Calculated properties

## Ge$_3$SiO$_8$ (P2/m), N dopant on an O site (N$_{\mathrm{O}}$) (site 3 of 4), doped with 3.12% nitrogen
PBE results
calculated largest energy gap near the Fermi level: 0.996 eV
calculated E$_{LUMO}$ − E$_{HOMO}$: 0.850 eV

## CdCaO$_2$ (P-4m2)
revTPSS results
calculated largest energy gap near the Fermi level: 1.388 eV
calculated E$_{LUMO}$ − E$_{HOMO}$: 1.388 eV
experiment: Cd0.5Ca0.5O (alloy, Fm-3m): optical gap = 2.83 eV

## TlIn$_3$SbBi$_3$ (Amm2), Zn dopant on an In site (Zn$_{\mathrm{In}}$) (4-fold site), doped with 16.7% zinc
PBE results
lattice parameter a: 4.939 Å
lattice constant b: 9.810 Å
cell parameter along the c axis: 10.03 Å
mean dopant–neighbour distance over the 4 closest atoms: 2.932 Å
change in average atomic volume: -1.850 %

## WC-type NbN, (11-20) facet, film 4.4 angstroms in thickness
PBEsol results
average nearest-neighbor distance: 2.101 Å
distance between the top and bottom atomic planes of the slab: 2.757 Å
minimum distance between any two atoms: 2.056 Å